| Crystal | Symmetry | System | Functional | Result | lab value |
|---|---|---|---|---|---|
| 2H-SiC | P63mc | -0.75% biaxial strain in the (10-10) plane | GGA-PBEsol | lowest zone-center optical phonon frequency (negative if imaginary) 251.9 1/cm; average high-frequency dielectric constant 7.121; n_avg (long-wavelength limit, mean over directions) 2.668 | unstrained SiC (2H, P63mc): refractive index = 2.6686 (at 500 nm); unstrained SiC (P63mc): electronic permittivity = 6.51 (in the basal plane, long-wavelength limit of Cauchy fit to measured indices) |
| orthorhombic Rb3NaH4 | Pmmm | uniaxially strained by +1% along [010], zero transverse strain | GGA-PBE | calculated band gap Eg 2.39 eV | - |
| Cu2MgSnS4 | P-3m1 | - | AM05 | D(E) averaged from about 0.2 eV below to about 0.2 eV above EF 0.574 states/eV per atom | - |
| trigonal Sn3Ag2Au3Pt4 | P-3m1 | - | GGA-PBEsol | V/N 17.4 Å^3/atom | - |